Calculated properties

[rev-vdW-DF2] Ta2WNbMo2C3N3 (space group No. 8): density of states N(E) averaged over approximately EF ± 0.4 eV = 0.275 states/eV per atom, mixing energy relative to Ta2WNb3C3N3 and Ta2WMo3C3N3 in the P31m structure = -17.24 meV/atom
[LAK] W2Mo2S5Se3, two-dimensional crystal (remark: doubtful): VBM depth below vacuum = 5.49 eV
[DFT (PBEsol)] δ′-Ti2N (space group No. 141), (001)-oriented surface, 8.8 Å film: density of states N(E) averaged over approximately EF ± 0.2 eV = 0.556 states/eV per atom
[DFT (PBE)] Al2Cu (space group No. 63): density of states N(E) averaged over approximately EF ± 0.4 eV = 0.338 states/eV per atom
[DFT (PBE)] LiNbS3 (space group No. 161), (11-20)-oriented surface, 6.3 Å film: electron affinity χ = 4.98 eV
[r2SCAN meta-GGA] Ga2AsSb (space group P3m1), (11-20) surface, 6.3 Å film: avg. NN distance rNN = 2.486 Å, extent of the slab's atomic coordinates along the surface normal = 4.832 Å, shortest interatomic distance = 2.409 Å
[DFT (PBEsol)] NbVN2 (space group No. 187), (11-20)-oriented surface, 7.2 Å film: avg. NN distance rNN = 1.999 Å, extent of the slab's atomic coordinates along the surface normal = 5.710 Å, shortest interatomic distance = 1.884 Å
[BLYP] Ru2Pt (space group Immm), (010) surface, 3.8 Å film (remark: doubtful: it includes the strain energy of another functional's geometry): specific surface energy = 2.12 J m-2
[PBE+D3(BJ)] W3MoS6Se2 (space group No. 8): mean atomic volume = 18.0 Å³ per atom
[r2SCAN+rVV10] IrRh4Al5 (space group No. 83), neutral Ir-on-Rh antisite, 30-atom cell, from the pure elements (remark: doubtful: it includes the strain energy of another functional's geometry): formation energy = 0.21 eV
[r2SCAN meta-GGA] D03 Cu3Al (space group No. 225), Pt atom occupying a Cu lattice site (next to 4 Al and 4 Cu), 1 in 24 (remark: doubtful: the k-mesh, or the interpolation on it, may be too coarse): density of states N(E) averaged over approximately EF ± 0.4 eV = 0.260 states/eV per atom
[DFT-LDA] ordered InAs0.75Sb0.25 (space group No. 160), Cd atom occupying an In lattice site (site 1 of 4), 6.25% Cd (remark: doubtful: the moment doesn't fit the electron count, so bands are partly filled on this k-mesh): total spin moment per cell = 0.616 μB, highest spin moment of any atom = 0.141 μB
[PET-OMAD-S+D3(BJ) (machine-learned potential)] 6R-PbI2 (space group No. 166): mean atomic volume = 37.8 Å³ per atom; vs measured: volume = 41.84 Å³/atom (diffraction)
[DFT (PBEsol)] calcite LuBO3 (space group R-3c), Zn substituting for B, 25% Zn (remark: doubtful: the moment doesn't fit the electron count, so bands are partly filled on this k-mesh): total spin moment per cell = 0.838 μB, highest spin moment of any atom = 0.209 μB
[DFT (PBEsol)] Ba2LaNbO6 (space group C2/m), Sc substituting for La, 1 in 4: ΔE_sub = -0.71 eV
[LAK] Ge2CO2 (space group No. 119) (remark: doubtful: differences from other cells or methods may come from unequal k-meshes, smearings or other settings): direction-averaged hole mass mh (harmonic mean) = 0.690 m0
[WC] MgSiO3, (001) film, about 7 Å thick, with Se for the outermost O: VBM depth below vacuum = 4.93 eV
[DFT (PBE)] Ta2O5 (space group No. 65), (010)-oriented surface, 6.6 Å film: calculated Eg = 1.91 eV; vs measured: bulk Ta2O5 (phase not stated): band gap = 3.9 eV
[DFT (PBEsol)] Ag (space group Fm-3m), Pd substituting for Ag, 1 in 27 (remark: doubtful): density of states N(E) averaged over approximately EF ± 0.4 eV = 0.323 states/eV per atom
[HSE06@PBE] ordered Sn0.5Si0.5O2 (space group No. 141), (110)-oriented surface, 7.0 Å film: calculated Eg = 3.33 eV
[DFT-LDA] Al, (111)-oriented surface, 9.3 Å film: specific surface energy = 1.01 J m-2; vs measured: Al (Fm-3m): mean surface energy = 1.08 J/m² (polycrystal)
[PET-OMat-S+D3(BJ) (machine-learned potential)] ordered In0.5Ga0.5Te (space group No. 186), two-dimensional crystal, 2 layers: cleavage energy Ecl = 0.32 J m-2
[HSE06@PBE] GaP (space group No. 166), neutral P-on-Ga antisite, 28-atom cell: calculated width of the largest electronic gap close to EF = 0.768 eV, calculated energy separation between the highest filled and lowest empty states = 0.366 eV; vs measured: GaP (F-43m): band gap = 2.3 eV (p-type)
[DFT (PBE)] GeSiO4 (space group I-4), Ga substituting for Ge, 1 in 5: calculated width of the largest electronic gap close to EF = 4.367 eV, calculated energy separation between the highest filled and lowest empty states = 0.000 eV
[PBE+D3(BJ)] Cd3SeTe2 (space group No. 119), (100)-oriented surface, 4.5 Å film (remark: doubtful: it includes the strain energy of another functional's geometry): specific surface energy = 0.35 J m-2
[PET-MAD-S 1.6 (machine-learned potential)] GaAlAsSb (space group No. 160): lowest Γ-point phonon frequency excluding acoustic modes (imaginary reported as negative) = 60.52 cm-1
[HSE06@PBE] zinc-blende ZnS (space group F-43m), (110) surface, 11.4 Å film: electron affinity χ = 3.27 eV; vs measured: electron affinity = 3.8 eV ((110) face, photoemission ionisation energy minus band gap)
[DFT (PBEsol)] Ti2AgCu (space group No. 99), (110)-oriented surface, 6.7 Å film: vacuum work function = 4.36 eV
[DFT (PBE)] ordered NiSe0.5S0.5 (space group No. 187), (11-20)-oriented surface, 7.1 Å film: specific surface energy = 0.16 J m-2
[DFT (PBE)] Sr2BN2Br (space group No. 166), neutral N vacancy, 24-atom cell: total spin moment per cell = 0.930 μB, highest spin moment of any atom = 0.267 μB
[r2SCAN meta-GGA] Lu2AlGaB8 (space group Amm2): lattice constant a = 3.557 Å, cell length b = 9.244 Å, c-axis length = 7.257 Å
[DFT (PBEsol)] HfNbS4, two-dimensional crystal, under +1% of biaxial strain in its plane: lattice constant a = 3.471 Å, cell length b = 6.048 Å, thickness between the outermost atoms = 2.996 Å